Simulation summary

Compound & Symmetry & Method & Remark & Result & measured \\
\hline
O$_{5}$TaTe & P1, #1 & r2SCAN & - & refractive index with the optical electric field at polar angle 71° from the z-axis and azimuthal angle −29° from the x-axis 2.138; refractive index with the optical electric field at polar angle 29° from the z-axis and azimuthal angle 100° from the x-axis 2.276; refractive index with the optical electric field at polar angle 69° from the z-axis and azimuthal angle −127° from the x-axis 2.384 & - \\
Pb$_{3}$SnTe$_{4}$ & P4/mmm, #123 & r2SCAN+rVV10 & has imaginary modes; without LO-TO splitting & highest phonon wavenumber at q = 0 (without LO–TO splitting) 110 cm^-1 & Sn0.25Pb0.75Te (alloy, Fm-3m): highest zone-centre phonon 35.7 cm⁻¹ (film, 300 K, infrared reflectivity) \\